Simulation summary

Task: estimate the MACE-MPA-0 (machine-learned potential) result for B1 zirconium mononitride (ε_biax = -1.6% in the (111) plane).
Answer: average volume per atom 12.0 Å³/atom
In the lab, unstrained ZrN (Fm-3m) shows a volume of 11.99 Å³/atom (diffraction).

Q: What does HSEsol+SOC give for PtTiGeSi (Pmn2_1, no. 31)?
A: The average volume per atom is 15.5 Å³/atom.

Q: What does HSE give for Y2In (P6_3/mmc, no. 194) (uniaxially strained by -1.2% along [1-100])?
A: The average volume per atom is 28.5 Å³/atom.
Experimentally, unstrained Y2In (P63/mmc) has a volume of 28.26 Å³/atom (diffraction).

Q: What does PET-OMat-S (machine-learned potential) give for scheelite-type hafnium orthosilicate?
A: The average volume per atom is 9.9 Å³/atom.
When HfSiO4 (I41/amd) is measured, the volume is 10.73 Å³/atom (diffraction).

Q: What does r²SCAN give for L12 TiAl3 (Pm-3m) (-0.5% uniaxial strain along [110])?
A: The average volume per atom is 15.4 Å³/atom.

Task: estimate the HSE result for Na3AlGa2O6 (C2/m).
Answer: average volume per atom 10.0 Å³/atom

Task: estimate the HSE result for CaZnSi (Cmcm).
Answer: average volume per atom 21.4 Å³/atom

Task: estimate the GGA-PBEsol result for Z phase (TaCrN) (ε_biax = -0.5% in the (100) plane).
Answer: average volume per atom 10.8 Å³/atom

Q: What does OFR2 give for Y3As2Se (C2/m)?
A: The average volume per atom is 23.7 Å³/atom.

Q: What does DFT-LDA give for PbFCl-type LaSeF (P4/nmm)?
A: The average volume per atom is 19.4 Å³/atom.

Q: What does PET-OMat-S (machine-learned potential) give for Na2MnSnS4 (I-4) (+1% biaxial strain in the (001) plane)?
A: The average volume per atom is 26.0 Å³/atom.

Task: estimate the HSE result for CaYC4 (Cmmm, no. 65) (uniaxially strained by +2% along [001]).
Answer: average volume per atom 14.7 Å³/atom

Q: What does GGA-PBEsol give for strontium telluride (R3m, no. 160)?
A: The average volume per atom is 36.4 Å³/atom.

Q: What does r2SCAN+D4 give for Li2TlSbO4 (I-42m, no. 121)?
A: The average volume per atom is 14.2 Å³/atom.

Task: estimate the PET-OMat-S (machine-learned potential) result for Cs4BeBi2 (R-3m, no. 166).
Answer: average volume per atom 54.5 Å³/atom

Q: What does optB88-vdW give for NaAgFeBr4 (P2/m, no. 10)?
A: The average volume per atom is 26.6 Å³/atom.

Task: estimate the GGA-PBEsol result for indium sesquioxide (C2/m, no. 12) (uniaxially strained by +1.5% along [100]).
Answer: average volume per atom 12.3 Å³/atom
Experimentally, unstrained In2O3 (R-3c) has a volume of 12.61 Å³/atom (diffraction).

Q: What does rVV10 give for SnW4S3Se7 (P3m1, no. 156)?
A: The average volume per atom is 21.6 Å³/atom.

Task: estimate the r²SCAN result for Sn2GeSi2 (R-3m) (+0.8% biaxial strain in the (0001) plane).
Answer: average volume per atom 26.5 Å³/atom

Q: What does GFN1-xTB (tight binding) give for V3C2N (C2/m)?
A: The average volume per atom is 8.6 Å³/atom.

Task: estimate the MS-B86bl result for LiLa2AuO2Te2 (P-4m2, no. 115) (ε_biax = +1.5% in the (001) plane).
Answer: average volume per atom 22.0 Å³/atom

Q: What does DFT-LDA give for K2Li2SeTe (P4mm, no. 99) (uniaxially strained by +2.4% along [110])?
A: The average volume per atom is 25.3 Å³/atom.

Task: estimate the GGA-PBEsol result for strontium peroxide (Cmcm, no. 63).
Answer: average volume per atom 17.1 Å³/atom
Experimentally, SrO2 (I4/mmm) has a volume of 13.76 Å³/atom (diffraction).

Task: estimate the GGA-PBEsol result for Ti2C (P42/mnm).
Answer: average volume per atom 12.9 Å³/atom